First-principles data

GGA-PBE run on AlSc3O6 (R3) finished: mean atomic volume = 11 Å³ per atom
DFT-LDA run on tetragonal Ge3Se8Sn (P-4, no. 81) (remark: doubtful: it relaxed to a cell whose proportions differ from the given one's by over 8%) finished: mean atomic volume = 26 Å³ per atom
GGA-PBE run on orthorhombic Mo2Si6W (C222, no. 21), under uniaxial strain of -1.6% in the [001] direction finished: mean atomic volume = 13 Å³ per atom
MACE-MPA-0 (machine-learned potential) run on monoclinic O8Si3Sn (C2, no. 5), (001) in-plane biaxial strain of -1.5% finished: mean atomic volume = 17 Å³ per atom
rigid-ion Morse (force field) run on SrFe2ZrO6 (P4/mmm), at 9 GPa finished: mean atomic volume = 11 Å³ per atom
PET-OMAD-S (machine-learned potential) run on Cd3STe2 (Cm) finished: mean atomic volume = 31 Å³ per atom
GGA-PBE run on hexagonal Mn3Sn (P63/mmc, no. 194), opposite spins on successive (0001) layers finished: mean atomic volume = 14 Å³ per atom; vs measured: Mn3Sn (P63/mmc): volume 15.77 Å³/atom (diffraction)
SevenNet-0 (machine-learned potential) run on Co2Au (I4/mmm) finished: mean atomic volume = 14 Å³ per atom
GGA-PBEsol run on rhombohedral B6P (boron subphosphide) (R-3m, no. 166) finished: mean atomic volume = 9 Å³ per atom
GGA-PBE run on rhombohedral FeNi4Ru3 (R-3m, no. 166), P = 5 GPa finished: mean atomic volume = 12 Å³ per atom
PBE+U run on rhombohedral CoCs4F12Mn3 (R-3m, no. 166) finished: mean atomic volume = 18 Å³ per atom
PET-MAD-S 1.6 (machine-learned potential) run on tetragonal Sb3Se2 (P-421m, no. 113) finished: mean atomic volume = 29 Å³ per atom
GGA-PBEsol run on monoclinic Al2Co2Ti3 (C2/m, no. 12), (001) in-plane biaxial strain of -1.5% finished: mean atomic volume = 14 Å³ per atom
GFN1-xTB (tight binding) run on willemite-II trisilicon tetranitride, under uniaxial strain of +2% in the [111] direction finished: mean atomic volume = 11 Å³ per atom; vs measured: unstrained Si3N4 (P63/m): volume 10.39 Å³/atom (200 K, diffraction)
GGA-PBEsol run on hexagonal N2NbTa (P-6m2, no. 187), (0001) in-plane biaxial strain of +3% finished: mean atomic volume = 11 Å³ per atom
r²SCAN run on orthorhombic HgMg3O4 (Cmmm, no. 65) finished: mean atomic volume = 11 Å³ per atom